Calculated properties

Crystal; Space group; Case; experiment; Functional; Mean atomic volume [Å^3/atom]
Cu4Ga7Gd3; #12; -; -; PBE+U; 18.0
AlAs6Ga5; #8; ε_biax = -0.5% in the (001) plane; -; CHGNet 0.3.0 (machine-learned potential); 23.7
La2YAl3O9; Cmmm; +2% biaxial strain in the (001) plane; -; MACE-MPA-0 (machine-learned potential); 11.1
Ti; Fm-3m; -; Ti (P63/mmc): volume = 17.66 Å³/atom (diffraction); LDA; 16.0
delta2-MoN; -; -1.5% strain applied along the [0001] axis; unstrained MoN (P63mc): volume = 10.01 Å³/atom (diffraction); PBE; 10.0
FeLiO3Sr; #10; -; -; SevenNet-0 (machine-learned potential); 13.9
CdPbTe2; #156; -; -; PBE; 41.9
ordered Al0.75Ga0.25Sb; #215; -; -; PBE; 30.4
GdScTe2; R-3m; +0.8% uniaxial strain along [1-100]; -; PET-OMat-S (machine-learned potential); 28.1
AlCuPd2; #187; at p = 4 GPa; -; r2SCAN; 13.8
In3O4; #227; -; -; r²SCAN+rVV10; 14.1
O8SiZr3; #215; +1.2% strain applied along the [110] axis; -; rigid-ion Morse (force field); 10.8